Simulation summary

compound	symmetry	case	expt.	functional	remark	result
CaNiCu2	R3m	-	-	PBEsol	-	average DOS within approximately ±0.2 eV of the Fermi level 0.449 states/eV per atom; ⟨vF⟩ 5.585 10⁵ m/s; polycrystalline shear modulus in the Voigt-Reuss-Hill approximation 33.45 GPa; Hill-averaged Young's modulus 86.80 GPa; single-crystal elastic constant C11 183.8 GPa; single-crystal elastic constant C12 66.20 GPa
Ga₂Al₂As₃Sb	C2, monoclinic	-3% biaxial strain in the (001) plane	-	HSE06	-	theoretical band-gap energy 1.44 eV
ordered Si₀.₅Ge₀.₅	P6̄m2, hexagonal	+3.6% shear strain between [0001] and [11-20]	Si0.5Ge0.5 (diamond-type random alloy, Fd-3m): highest zone-centre phonon 490 cm⁻¹ (film, 300 K, Raman scattering)	PBEsol	without LO-TO splitting	highest optical phonon frequency at Γ 460 cm⁻¹
BaSrO4	Cmmm	-0.5% biaxial strain in the (100) plane	-	LDA	without LO-TO splitting	highest optical phonon frequency at Γ 961 cm⁻¹